{"compound": "orthorhombic YNiO3 perovskite", "system": "neutral Y vacancy (V_Y), supercell of 40 atoms", "method": "r2SCAN", "cell spin magnetic moment [μB]": 5, "maximum site-projected spin moment [μB]": 0.794}
{"compound": "PbGe2C", "space_group": "P-6m2", "system": "(11-20) surface, 9.8 Å film", "method": "LDA", "mean density of states in a window of roughly ±0.2 eV centred on EF [states/eV per atom]": 0.259}
{"compound": "ordered Mg1.5Zn0.5SO", "space_group": "Cmmm", "method": "mBJ", "electron effective mass m* [mₑ]": 0.44}
{"compound": "Bi2Te3", "space_group": "R-3m", "system": "two-dimensional crystal, 3 ML", "method": "r²SCAN+D3(BJ)", "calculated direct band gap [eV]": 0.650, "expt.": "bulk Bi2Te3 (R-3m): smallest direct gap 0.18 eV"}
{"compound": "ordered In0.5Ga0.5S", "space_group": "R3m", "system": "two-dimensional crystal, 1 ML", "method": "r²SCAN+D3(BJ)", "electron effective mass m* [mₑ]": 0.23}
{"compound": "MgTe", "space_group": "F-43m", "system": "(110) surface, 6.9 Å thick film", "method": "HSE06", "calculated band-gap energy [eV]": 3.07, "expt.": "bulk MgTe (F-43m): band gap 3.5 eV (quoted in the Experimental column of Table 1)"}
{"compound": "TaW", "system": "thin (100)-oriented layer, around 11 Å in thickness", "method": "PBE", "mean density of states in a window of roughly ±0.2 eV centred on EF [states/eV per atom]": 1.068}
{"compound": "BiSbI6", "system": "two-dimensional crystal", "method": "PBE", "largest normal-mode wavenumber at the simulation cell's Brillouin-zone center [cm^-1]": 157.6}
{"compound": "beta-SnTe", "method": "PBE", "bulk modulus [GPa]": 41, "expt.": "bulk modulus 43.5 GPa (cubic, 300 K)"}
{"compound": "Sn2Ge3Si3", "space_group": "P3m1", "system": "In substituting for Ge (site 3 of 3), 1 in 12", "method": "PBE+rVV10L", "calculated gap between the highest occupied and lowest unoccupied levels [eV]": 0.000}
{"compound": "ordered Hf0.25Zr0.5Ti0.25N", "space_group": "P2/m", "system": "Mo atom occupying a Zr lattice site (Mo_Zr) (site 2 of 2), site fraction 1/8", "method": "PBEsol", "substitution energy E_sub [eV]": 2.89}
{"compound": "Ba2Se3S", "space_group": "P1", "method": "PET-MAD-S 1.6 (machine-learned potential)", "volume [Å³ per atom]": 32.7}
{"compound": "ordered HfS1.5Se0.5", "system": "neutral S vacancy (V_S) (site 1 of 3) in a sheet, vs. pure elements, 36 atoms/cell", "method": "r²SCAN+D3(BJ)", "remark": "doubtful: it includes the strain energy of another functional's geometry", "E_f [eV]": 4.31}
{"compound": "HfSnS2Se2", "space_group": "P3m1", "method": "PBE+D3(BJ)", "calculated largest gap near EF [eV]": 0.624, "calculated gap between the highest occupied and lowest unoccupied levels [eV]": 0.624}
{"compound": "Mo4Se4TeS3", "system": "sheet", "method": "PBE", "E_mix (reference: MoSeTe and MoSeS sheets of the same type) [meV/atom]": 15.15}
{"compound": "Zn3S2Se", "space_group": "Imm2", "system": "(100) surface, 3.8 Å thick film", "method": "SevenNet-0 (machine-learned potential)", "surface energy γ [J m-2]": 0.30}
{"compound": "W4SSe7", "space_group": "P3m1", "system": "neutral S-on-Se antisite (site 6 of 7), 36-atom cell", "method": "PBE0@PBE", "calculated largest gap near EF [eV]": 1.841, "calculated gap between the highest occupied and lowest unoccupied levels [eV]": 1.841}
{"compound": "Na4O12IBr3", "space_group": "R3", "method": "PBEsol", "heat of formation [eV per atom]": -0.79}
{"compound": "LiMgPtSn", "space_group": "F-43m", "system": "neutral Pt vacancy (V_Pt), vs. pure elements, 32 atoms/cell", "method": "PBEsol", "E_f [eV]": 2.55}
{"compound": "KAuC2N2", "space_group": "R-3", "method": "PBE", "calculated largest gap near EF [eV]": 2.957, "calculated gap between the highest occupied and lowest unoccupied levels [eV]": 2.957}
{"compound": "MgCuAl2", "space_group": "Cmcm", "system": "(001) surface, 10.6 Å film", "method": "BLYP", "remark": "doubtful: it includes the strain energy of another functional's geometry", "surface energy γ [J m-2]": 0.99}
{"compound": "YAuCu4", "space_group": "F-43m", "method": "PBEsol", "mean density of states in a window of roughly ±0.4 eV centred on EF [states/eV per atom]": 0.496}
{"compound": "zinc-blende AlP", "space_group": "F-43m", "method": "LDA", "calculated direct band gap [eV]": 2.891, "expt.": "smallest direct gap 3.63 eV (zincblende, at zone centre, extrapolated to 0 K)"}
{"compound": "ordered In0.5Ga0.5S0.5Se0.5", "space_group": "R3m", "system": "two-dimensional crystal, 3 ML", "method": "PBE+D3(BJ)", "cleavage energy Ecl [J m-2]": 0.33}